Calculated properties

Q: What does DFT (PBE) give for InGaAlP3 [Cm]?
A: The hole mass (harmonic mean over directions) is 0.238 m_e, the shear modulus (Hill average) is 42.03 GPa, the Young's modulus (Hill average) is 105.7 GPa, the Poisson's ratio (Hill average) is 0.257 and the Vickers hardness (empirical estimate) is 6.347 GPa.

Task: estimate the revPBE result for a (110)-oriented surface of L10 TiGa (9.8 Å film).
Answer: density of states within about 0.2 eV of the Fermi level 0.811 states/eV per atom

Q: What does DFT (PBEsol) give for a (100)-oriented surface of NbReGe$_{4}$ [C2/m] (8.3 Å film)?
A: The surface energy is 1.46 J/m2.

When ScH2 (Fm-3m) is measured, the formation enthalpy is -48 kcal/mol (from dissociation pressures).
Q: What does PET-OMAD-S (machine-learned potential) give for fluorite-type ScH$_{2}$?
A: The energy of formation is -0.77 eV/atom.

Q: What does DFT (PBEsol) give for a (110)-oriented surface of Fe$_{2}$PtNi [Pmmm] (8.5 Å film)?
A: The density of states within about 0.2 eV of the Fermi level is 0.857 states/eV per atom, the spin polarisation near the Fermi level is -58.05 % and the largest spin moment on one atom is 2.891 μB.

Q: What does r2SCAN meta-GGA give for Zn substituting for Pt (site 2 of 2) in TaPt3 [Pmmn] (4.17% Zn)?
A: The lattice constant a is 4.605 Å, the lattice constant b is 5.565 Å, the lattice constant c is 4.874 Å, the mean distance from the doped site to its 12 nearest neighbours is 2.785 Å and the change in volume per atom is -0.193 %.

Task: estimate the r2SCAN meta-GGA result for the (11-20) surface of InAl2Sb3 [P3m1] (8.9 Å film).
Answer: ionization energy 5.02 eV

Task: estimate the r2SCAN meta-GGA result for the (010) surface of PtNiGeSi [Pmc21] (6.0 Å film).
Answer: work function 4.78 eV

In experiments on bulk GeTe (R3m), the optical gap is 0.5 eV.
Task: estimate the HSE06 hybrid DFT result for a (11$\bar{2}$0)-oriented surface of α-GeTe (8.4 Å film).
Answer: computed band gap 1.15 eV

Task: estimate the PBE+D3(BJ) result for BaSrO2 [P4/mmm].
Answer: volume 19.5 Å³/atom

Task: estimate the DFT-LDA result for ordered Ta$_{0.5}$Nb$_{0.5}$AsO$_{5}$ [P4mm] (remark: doubtful).
Answer: hole mass (harmonic mean over directions) 3.211 m_e

Q: What does MACE-MPA-0+D3(BJ) (machine-learned potential) give for ordered BiSb$_{3}$Se$_{2.5}$S$_{0.5}$Te$_{3}$ [Pm]?
A: The shear modulus (Hill average) is 16.90 GPa, the Young's modulus (Hill average) is 43.92 GPa, the highest zone-centre vibration of the computed cell is 210.4 cm⁻¹, the energy of mixing from BiSb3Se3Te3 and BiSb3S3Te3 in the R3m structure is 1.634 meV/atom and the Poisson's ratio (Hill average) is 0.299.

Task: estimate the RPBE result for H-LaBO3 [P21/m].
Answer: computed widest gap near the Fermi level 4.096 eV and computed gap between filled and empty levels 4.096 eV

Q: What does DFT-LDA give for a (10$\bar{1}$0)-oriented surface of alpha-NiS [P6$_{3}$/mmc] (8.8 Å film) (remark: doubtful: it includes the strain energy of another functional's geometry)?
A: The surface energy is 0.92 J/m2.

Q: What does DFT (PBE) give for Ge3Si3N8 [Pm]?
A: The mean distance from Si to its 4 nearest neighbours is 1.759 Å.

Q: What does r2SCAN+D3(BJ) give for a neutral Al vacancy in AlPSe4 [C2] (36-atom cell)?
A: The net spin moment of the cell is 1 μB and the largest spin moment on one atom is 0.236 μB.

Task: estimate the DFT (PBEsol) result for Zn substituting for Al in InGaAlSb3 [P3m1] (1 in 4).
Answer: lattice constant a 4.405 Å, lattice constant c 10.89 Å, mean distance from the doped site to its 4 nearest neighbours 2.617 Å and change in volume per atom -1.049 %

Task: estimate the DFT (PBEsol) result for a (101)-oriented surface of LaRu$_{2}$P$_{2}$ [I4/mmm] (11.3 Å film).
Answer: surface energy 1.76 J/m2

Q: What does r2SCAN+rVV10 give for B substituting for O in Mg6SnPbO2 [I4/mmm] (1 in 6) (remark: doubtful: it includes the strain energy of another functional's geometry)?
A: The substitution energy is 6.99 eV.

Task: estimate the DFT (PBE) result for Pt$_{3}$SiGe [Cmcm].
Answer: volume 16.0 Å³/atom

Q: What does DFT-LDA give for ordered GaSe$_{0.75}$S$_{0.25}$ [P3m1]?
A: The computed widest gap near the Fermi level is 0.723 eV and the computed gap between filled and empty levels is 0.723 eV.

In experiments on AgAlO2 (Pna21), the volume is 12.73 Å³/atom (diffraction).
Q: What does r2SCAN meta-GGA give for AgAlO$_{2}$ [Pna2$_{1}$]?
A: The volume is 12.7 Å³/atom.

Q: What does DFT (PBE) give for Ru$_{5}$Ni [Pmn2$_{1}$]?
A: The lowest optical phonon at the zone centre (negative if imaginary) is 79.43 cm⁻¹.

Task: estimate the rev-vdW-DF2 result for a 2D sheet of HfSeTe [P3m1] (2 layers).
Answer: cleavage energy 0.37 J/m2

Q: What does HSE06@PBE give for a neutral S-on-Se antisite defect (next to 3 Sn) in ZrSn$_{2}$S$_{4}$Se$_{2}$ [P3m1] (36-atom cell)?
A: The computed widest gap near the Fermi level is 1.348 eV and the computed gap between filled and empty levels is 1.348 eV.

Q: What does PET-MAD-S 1.6 (machine-learned potential) give for ZrCuSiAs [P4/nmm]?
A: The volume is 16.2 Å³/atom.

Task: estimate the PBEsol+D3(BJ) result for a neutral Ga monovacancy (site 5 of 6) in Ga$_{6}$N$_{3}$P$_{2}$As [P1] (24-atom cell, from the pure elements) (remark: doubtful: it includes the strain energy of another functional's geometry).
Answer: defect formation energy 2.63 eV

Task: estimate the HSE06@PBE result for the (110) surface of Cs2PtH6 [Fm-3m] (12.5 Å film).
Answer: computed band gap 4.74 eV

Task: estimate the rev-vdW-DF2 result for MoNiP [P$\bar{6}$2m].
Answer: density of states within about 0.4 eV of the Fermi level 0.651 states/eV per atom

Task: estimate the DFT-LDA result for ordered ZnS$_{0.8}$Te$_{0.2}$ [I$\bar{4}$m2].
Answer: hole mass (harmonic mean over directions) 0.444 m_e, shear modulus (Hill average) 33.81 GPa, Young's modulus (Hill average) 88.65 GPa, elastic constant C11 135.5 GPa and elastic constant C12 37.28 GPa

Task: estimate the DFT (PBEsol) result for C incorporated on the N sublattice in Li$_{2}$MnN$_{2}$ [P$\bar{3}$m1] (4.17% C).
Answer: net spin moment of the cell 35 μB and largest spin moment on one atom 2.473 μB

Task: estimate the DFT (PBEsol) result for a (11$\bar{2}$0)-oriented surface of ordered Mg$_{0.5}$Cd$_{0.5}$Se [R3m] (4.3 Å film).
Answer: ionization energy 6.09 eV